| Crystal | Symmetry | System | Method | Remark | Result | experiment |
|---|---|---|---|---|---|---|
| CO2 | Cmce, #64 | - | r2SCAN+rVV10 | doubtful | volume 13 Å³ per atom | CO2 (Pa-3): volume = 14.82 Å³/atom (150 K, diffraction) |
| SrGa2 | P6/mmm | +4.5% uniaxial strain along [1-100] | r2SCAN | without LO-TO splitting | highest zone-center phonon 212 cm⁻¹ | - |
| hexagonal La2O2S | P-3m1, #164 | +4.5% biaxial strain parallel to (0001), zero out-of-plane strain | B3PW91 | - | calculated band gap 4.4 eV | - |
| Hf4PdPtNi2Si4 | Pm | - | HSE06 | - | electron effective mass 0.65 electron masses | - |
| C10H2F4O2Se | P-1, #2 | - | PBEsol+D3(BJ) | - | electron effective mass 1.18 electron masses | - |
| ReNb2WSe8 | Pmm2 | - | r2SCAN+D3(BJ) | - | formation energy -0.8 eV per atom | - |
| NbO2 | C2/m | - | MACE-MPA-0 (machine-learned potential) | - | elastic Debye temperature 399.0 K | NbO2 (I41/a): Debye temperature = 591 K (single crystal, 295 K, from elastic constants, ultrasonic pulse transit times) |
| Lu2NbO8Ta | P-1, #2 | - | r2SCAN | - | hole mass (harmonic mean over directions) 1.778 m_e | - |
| H2I4LaY | C2/m, #12 | - | rVV10 | - | mean distance from the Y site to its 3 nearest neighbours 2.319 Å | - |
| NiPdSi4Ta2 | Pm, #6 | - | SCAN+rVV10 | - | reflectance at 589 nm 51.15 %; refractive index at 589 nm 3.673; extinction coefficient at 589 nm 2.870; refractive index at 193 nm 2.087; extinction coefficient at 193 nm 2.697 | - |
| Al3In5P4Sb4 | R3m, #160 | +1.6% biaxial strain parallel to (0001), zero out-of-plane strain | r2SCAN | - | energy relative to the unstrained cell 6.053 meV/atom; mean in-plane stress, positive in tension 2.074 GPa | - |
| F5InMg | C2/c, #15 | - | Hartree-Fock | - | calculated band gap 17.4 eV | - |
| C4Sn3 | C2/m, #12 | - | PBEsol | - | density of states within about 0.4 eV of the Fermi level 0.089 states/eV per atom | - |
| As2BiSc3 | P63/mmc, #194 | - | HSE06 | - | calculated band gap 0.0 eV | - |
| Cr4MoTa5 | P4/mmm, #123 | - | r2SCAN | - | density 13.33 g/cm³; mean distance to the nearest neighbour 2.685 Å; lattice constant a 3.111 Å; lattice constant c 15.55 Å; mean distance from the Cr site to its 8 nearest neighbours 2.680 Å | - |
| AuK3Na2O2Te | P-4m2, #115 | - | SevenNet-0 (machine-learned potential) | without LO-TO splitting | highest zone-center phonon 571 cm⁻¹ | - |